1. ordered Zr$_{0.8}$Hf$_{0.2}$O$_{2}$ (R$\bar{3}$m, No. 166), 4 GPa: PBEsol volume 10.6 Å³/atom
2. LaSbN$_{2}$Br$_{2}$ (Pmm2, No. 25): PBE+D4 volume 24.6 Å³/atom
3. Ta$_{2}$O$_{5}$ (Pbam, No. 55): SevenNet-0+D3(BJ) (machine-learned potential) (remark: doubtful: it relaxed to a cell whose proportions differ from the given one's by over 8%) volume 16.7 Å³/atom; vs measured: Ta2O5 (Pmmm): volume = 12.73 Å³/atom (diffraction)
4. LaCl3 (Fm-3m): SevenNet-0 (machine-learned potential) volume 22.4 Å³/atom
5. ordered Si$_{0.5}$Ge$_{0.5}$ (P6$_{3}$/mmc, No. 194): LDA volume 17.5 Å³/atom
6. hercynite (FeAl$_{2}$O$_{4}$): PBE volume 9.9 Å³/atom; vs measured: volume = 9.69 Å³/atom (diffraction)
7. ordered Hg$_{0.5}$Zn$_{0.5}$S$_{0.5}$Se$_{0.5}$ (R3m, No. 160), (0001) in-plane biaxial strain of +1%: Stillinger-Weber (force field) volume 24.0 Å³/atom
8. ordered Al$_{0.75}$Ga$_{0.25}$As (P$\bar{4}$3m, No. 215), (111) in-plane biaxial strain of +1.5%: SevenNet-l3i5 (machine-learned potential) volume 24.2 Å³/atom